Simulation summary

Calculations on Al2 Pt1 (P4/mmm) with r2SCAN yield a volume of 17.4 Å³/atom. In the lab, Al2 Pt1 (Fm-3m) shows a volume of 17.20 Å³/atom (diffraction).

Calculations on Al6N5Sb (P3m1) with LDA (remark: doubtful) yield a density of states within about 0.4 eV of the Fermi level of 0.106 states/eV per atom.

With PBE, we obtain for O6 Sc1 Sn2 Ta1 (Amm2) a calculated smallest direct gap of 2.561 eV.

Calculations on Cr1 Nb1 O4 (Cmmm) with PBEsol yield a net moment of 0.50 μB/atom.

With HSE06@PBE, we obtain for Ge1 Pb1 S1 Se1 (Pmc2_1) ((010) plane strained biaxially by -1.5%, remaining dimensions unchanged) a calculated band gap of 1.14 eV.

Calculations on Cd6Se3TeS2 (P2) with r2SCAN yield a density of 6.015 g/cm³, a mean distance to the nearest neighbour of 2.630 Å, a lattice constant a of 7.386 Å, a lattice constant b of 4.177 Å, a lattice constant c of 9.871 Å and a β of the conventional cell of 90.15 °.

With SevenNet-l3i5 (machine-learned potential), we obtain for In2GaSb3 (P3m1) (+4.5% biaxial strain in the (10-10) plane) a volume of 36.2 Å³/atom.

Calculations on LaVO3 (Pnma) (+0.5% biaxial strain in the (001) plane) with PBE yield a net moment of 0.40 μB/atom.

Calculations on Al2 O6 Sc1 Y1 (P-3m1) with PBE yield a mean electron mass of 0.42 m_e.

Calculations on Cr4 Mg1 Ni1 O8 (F-43m) (+3.6% (111) biaxial strain) with rigid-ion Morse (force field) yield a volume of 11.0 Å³/atom.

With PBE, we obtain for Ba1 Hf3 O9 Sr2 (P-3m1) (remark: without LO-TO splitting) a top optical phonon of 797 cm-1.

Calculations on HfZrO4 (P-4m2) with revPBE yield a calculated smallest direct gap of 4.380 eV.

Calculations on Ga5 In5 La2 Ni1 (I-4m2) (+1.6% (001) biaxial strain) with r2SCAN yield a density of states within about 0.4 eV of the Fermi level of 0.325 states/eV per atom.

With PBE+D3(BJ), we obtain for ordered In0.5Ga0.5P0.5As0.5 (P3m1) a calculated smallest direct gap of 0.312 eV.

Calculations on ordered Sn0.75Ge0.25Se2 (C2/m) with mBJ (remark: doubtful: the k-points may have missed a band edge, or a crossing of bands) yield a calculated band gap of 0.72 eV.

Calculations on cuprostibite (Cu2Sb) (-1.5% axial strain in the [110] direction) with AM05 yield a volume of 15.7 Å³/atom. Experiment gives unstrained Cu2Sb (P4/nmm) a volume of 16.28 Å³/atom (diffraction).

Calculations on Ge1 Hf1 O8 Ti1 Zr1 (I-4) (+2.4% (001) biaxial strain) with GLLB-SC yield a calculated band gap of 5.33 eV.

Calculations on Sr2ZrRuO6 (P4/mmm) with LDA (remark: not the ground state) yield a net moment of 0.00 μB/atom.

Calculations on ordered Sn0.5GeSi1.5N4 (C2/m) with PBEsol yield a mean electron mass of 0.34 m_e.

Calculations on ordered AlP0.25As0.5Sb0.25 (Cm) with r2SCAN yield an energy of formation of -0.53 eV/atom.

With PBE, we obtain for ordered Ga0.5Al0.5As (F-43m) a calculated band gap of 0.67 eV.

Calculations on GeO2 (C2/m) (on the lattice of TiO2) with HSE03 yield a calculated smallest direct gap of 2.223 eV. As measured, unstrained GeO2 (rutile, P42/mnm) has a band gap of 4.68 eV.

With r2SCAN, we obtain for Mo1 Ti1 (R-3m) a density of 7.376 g/cm³, a mean distance to the nearest neighbour of 2.683 Å, a lattice constant a of 3.033 Å, a lattice constant c of 12.20 Å and a shortest distance from Mo to another atom of 2.683 Å.

With EAM (force field), we obtain for Co3 Ni2 Pd2 (R3m) (-0.8% (0001) biaxial strain) a volume of 12.2 Å³/atom.

Calculations on Si1 Zr1 (Fm-3m) with SevenNet-l3i5 (machine-learned potential) yield a bulk modulus of 132 GPa.

Calculations on Mg4 N4 Zr1 (P-43m) (+1.5% (001) biaxial strain) with PBE yield a calculated band gap of 2.30 eV.

Calculations on Cu2 La1 Lu1 O4 (C2/m) with SevenNet-0 (machine-learned potential) yield a volume of 16.4 Å³/atom.

With PW91, we obtain for orthorhombic CrVO4 (Cmcm) a largest spin moment on one atom of 2.913 μB. In experiments on it, the ordered moment is 2.1 μB (for Cr, 4.2 K).

With WC, we obtain for GaBSb2 (R3m) (at 3 GPa) a density of states within about 0.2 eV of the Fermi level of 0.043 states/eV per atom.

Calculations on C2 Sc1 Ta1 (R-3m) (+0.8% (0001) biaxial strain) with PET-OMAD-S (machine-learned potential) yield an energy relative to the unstrained cell of 2.168 meV/atom and a mean in-plane stress, positive in tension of 3.757 GPa.

With r2SCAN, we obtain for HgFeGe2O6 (C222) a net moment of 0.00 μB/atom.

With rVV10, we obtain for Sc2Ge2Se2S3 (P3m1) (-1% biaxial strain in the (0001) plane) a strain normal to the (0001) plane of 0.729 %.